Computed values

Calculations on a substitutional Sn impurity at the Pb site (Sn_Pb) in Li2PbGeSe4 (I-4, no. 82) (1 in 4) with PBEsol yield an a-axis length of 6.013 Å, a c-axis length of 12.06 Å, an average of the 4 shortest interatomic distances from the doping site of 2.871 Å and a change in average atomic volume of -0.279 %.
With PBE, we obtain for ZrTiS4 (P21212, no. 18) an a-axis length of 5.639 Å, a unit cell dimension b of 6.235 Å, a c-axis length of 7.216 Å, a density of 3.499 g cm⁻³, an avg. NN distance rNN of 2.392 Å and an avg. distance from Zr to its 6 NNs of 2.560 Å.
Calculations on a substitutional P impurity at the S site (P_S) (site 1 of 4) in ZnTiAs2S8 (C2, no. 5) (12.5% P) with r2SCAN+D3(BJ) yield an a-axis length of 10.68 Å, a unit cell dimension b of 8.334 Å, a c-axis length of 6.104 Å, an average of the 2 shortest interatomic distances from the doping site of 2.205 Å and a change in average atomic volume of 1.200 %.
With PBE, we obtain for RbCl (R-3m) (under +1% of biaxial strain in the (111) plane) an a-axis length of 5.713 Å and a c-axis length of 6.824 Å.
Calculations on a sheet of Ga2TeSe (under +0.5% of biaxial strain in its plane) with PBE yield an a-axis length of 4.000 Å and a thickness excluding van der Waals radii of 4.904 Å.
Calculations on Sb substituting for Si (site 2 of 5) in SnSi5C6 (P3m1) (1 in 20) with PBEsol yield an a-axis length of 3.183 Å, a c-axis length of 15.65 Å, an average of the 4 shortest interatomic distances from the doping site of 2.083 Å and a change in average atomic volume of 1.626 %.
Calculations on a substitutional Cu impurity at the Ag site (Cu_Ag) in La2AuAgSb4 (P-4m2, no. 115) (1 in 4) with PBEsol yield an a-axis length of 4.389 Å, a c-axis length of 10.48 Å, an average of the 12 shortest interatomic distances from the doping site of 3.104 Å and a change in average atomic volume of -0.637 %.
With PBEsol, we obtain for CsHClF (Ima2, no. 46) an a-axis length of 8.366 Å, a unit cell dimension b of 6.862 Å and a c-axis length of 6.771 Å.
Calculations on RuNi (R-3m, no. 166) with PBEsol yield an a-axis length of 2.587 Å, a c-axis length of 12.44 Å, a density of 11.04 g cm⁻³, an avg. NN distance rNN of 2.556 Å and a minimum nearest-neighbour distance of 2.556 Å.
Calculations on a substitutional Cu impurity at the Zn site (Cu_Zn) (next to 2 Se and 2 Te) in Zn4SSeTe2 (Amm2, no. 38) (6.25% Cu) with PBE yield an a-axis length of 4.166 Å, a unit cell dimension b of 8.253 Å, a c-axis length of 11.80 Å, an average of the 4 shortest interatomic distances from the doping site of 2.501 Å and a change in average atomic volume of -0.892 %.
Calculations on M'-yttrium tantalate with LDA yield an a-axis length of 5.067 Å, a unit cell dimension b of 5.348 Å, a c-axis length of 5.242 Å, a density of 7.858 g cm⁻³, an avg. NN distance rNN of 1.966 Å and a conventional unit cell angle β of 96.69 degrees. Experimentally, it has a = 5.109, c = 5.296 Å (powder, synchrotron X-ray diffraction, on the paper's own axes). Experimentally, YTaO4 (M' monoclinic, P2/c) has a density of 7.55 g/cm³ (lightly doped phosphor).
With PBEsol, we obtain for a substitutional Zr impurity at the Nb site (Zr_Nb) in B1 niobium carbide (1 in 16) an a-axis length of 4.461 Å, an average of the 6 shortest interatomic distances from the doping site of 2.260 Å and a change in average atomic volume of 0.877 %.
With PBEsol, we obtain for a substitutional Sn impurity at the In site (Sn_In) in In2AlGaAs3Sb (Pmm2, no. 25) (1 in 8) an a-axis length of 4.256 Å, a unit cell dimension b of 8.462 Å, a c-axis length of 6.016 Å, an average of the 4 shortest interatomic distances from the doping site of 2.704 Å and a change in average atomic volume of 1.003 %.
Calculations on GeBi2Se2Te2 (R3m, no. 160) with rev-vdW-DF2 yield an a-axis length of 4.222 Å, a c-axis length of 40.39 Å, a density of 7.221 g cm⁻³, an avg. NN distance rNN of 2.952 Å and an average layer-to-layer distance of 13.46 Å.
Calculations on Hf2CN (Pmmn) with PBEsol yield an a-axis length of 3.222 Å, a unit cell dimension b of 4.541 Å, a c-axis length of 6.447 Å, a density of 13.49 g cm⁻³, an avg. NN distance rNN of 2.257 Å and a minimum nearest-neighbour distance of 2.243 Å.
With LDA, we obtain for hexagonal InGaO3 (P63/mmc, no. 194) an a-axis length of 3.300 Å and a c-axis length of 11.95 Å. As measured, it has a = 3.31, c = 12.039 Å (diffraction).